Simulation summary

C3 Hf1 Ti5 (C2/m, No. 12), neutral Hf vacancy, 36-atom host supercell, chemical potentials taken from the elemental phases | PBEsol | defect formation energy: 5.03 eV
(10-11)-oriented Fe6 Ge6 Zr1 surface (P6/mmm, No. 191), 11.3 Å thick layer | PBEsol (remark: not the ground state) | mean distance to the nearest neighbour: 2.449 Å | distance between the film's outermost nuclei: 10.28 Å | shortest distance between two atoms: 2.327 Å
delafossite ScCuO2 (R-3m, No. 166), Te substitutional on Sc, 1-in-7 replacement | r²SCAN+rVV10 | net spin moment of the cell: 1 μB | largest spin moment on one atom: 0.206 μB
(0001)-oriented Co4 Fe1 surface (R-3m, No. 166), 8.0 Å thick layer | PBEsol | density of states within about 0.2 eV of the Fermi level: 1.030 states/eV per atom | spin polarisation near the Fermi level: -68.50 % | largest spin moment on one atom: 2.646 μB
(111)-oriented Bi2 Mg6 N1 surface (Fm-3m, No. 225), 20.8 Å thick layer | HSE06 (remark: doubtful: it includes the strain energy of another functional's geometry) | surface energy: 0.48 J/m2
Cu3Au-type Pt3Sn | r²SCAN+rVV10 | density of states within about 0.4 eV of the Fermi level: 0.315 states/eV per atom
In6 Pt7 Rh1 Sc2 (Pm, No. 6) | HSEsol (remark: doubtful: it includes the strain energy of another functional's geometry) | energy of mixing from ScRh4In3 and ScPt4In3 in the R-3m structure: 5.629 meV/atom
Mg3 S2 Se5 Zn4 (R3m, No. 160), neutral S interstitial, 42-atom host supercell, chemical potentials taken from the elemental phases | LDA (remark: doubtful: it includes the strain energy of another functional's geometry) | defect formation energy: 0.95 eV
Nb2 Pd5 Ru1 (Pbam, No. 55), neutral Ru vacancy, 32-atom supercell | r²SCAN | density of states within about 0.4 eV of the Fermi level: 0.712 states/eV per atom
CoPtNi2SiGe (Imm2) | PET-OMat-S (machine-learned potential) | bulk modulus: 186 GPa
Zr2Ti3Ni2 (C2/m), Au substituting for Ni, 1 in 8 | PBEsol | substitution energy: 0.00 eV
S2 Se6 Sn3 Ti1 (Cm, No. 8), free-standing 2D crystal, 1-layer | rVV10 | work function: 6.03 eV
Cd3 S2 Se1 (Fdd2, No. 43), Te substitutional on Se, 1-in-4 replacement | PBEsol+D3(BJ) (remark: doubtful: it includes the strain energy of another functional's geometry) | substitution energy: 0.65 eV
Zr2PtSi2 (C2/m), Ti substituting for Zr, 1 in 14 | r²SCAN+SOC | density of states within about 0.4 eV of the Fermi level: 0.518 states/eV per atom
(001)-oriented Cr2 Pt8 V1 surface (Immm, No. 71), 17.3 Å thick layer | r²SCAN | mean distance to the nearest neighbour: 2.632 Å | distance between the film's outermost nuclei: 15.33 Å | shortest distance between two atoms: 2.565 Å
(100)-oriented B2 Ba2 Co1 O6 surface (C2/m, No. 12), 4.2 Å thick layer | HSE06 (remark: not the ground state) | ionization energy: 4.27 eV
Rb2NiS2 (Immm) | PBEsol | shear modulus (Hill average): 17.71 GPa | Young's modulus (Hill average): 45.95 GPa | Poisson's ratio (Hill average): 0.297
(110)-oriented Hf1 Ir2 Y1 surface (P4/mmm, No. 123), 4.5 Å thick layer | vdW-DF2 | surface energy: 1.16 J/m2
Sc3RhPd2Ga3 (P-62m) | SevenNet-0 (machine-learned potential) | energy of formation: -0.91 eV/atom
Cu2 Ga7 Y3 (R-3m, No. 166) | r²SCAN | lattice constant a: 5.422 Å | lattice constant c: 25.04 Å
Pt3 Zn2 (R-3m, No. 166) | PBEsol | elastic constant C33: 344.9 GPa | elastic constant C44: 57.98 GPa | Poisson's ratio (Hill average): 0.361 | longitudinal speed of sound in a polycrystal: 4.287 km/s | transverse speed of sound in a polycrystal: 2.000 km/s | elastic Debye temperature: 275.6 K
GaAl5N6 (P3m1), C substituting for N (site 5 of 6), 16.7% C | PBEsol (remark: doubtful) | net spin moment of the cell: 0.210 μB | largest spin moment on one atom: 0.098 μB
AgCrP2S6 (silver chromium thiophosphate) (P2/c, No. 13), free-standing 2D crystal, N = 2 layers | rVV10 (remark: not the ground state) | net moment: 0.30 μB/atom
SrTiO3 (strontium titanate) (Imma, No. 74), Ni substitutional on Ti, 1-in-6 replacement | HSE06 | computed widest gap near the Fermi level: 1.986 eV | computed gap between filled and empty levels: 1.986 eV; vs measured: undoped SrTiO3 (Pm-3m): band gap 3.2 eV (powder, photoelectrochemical photocurrent spectrum)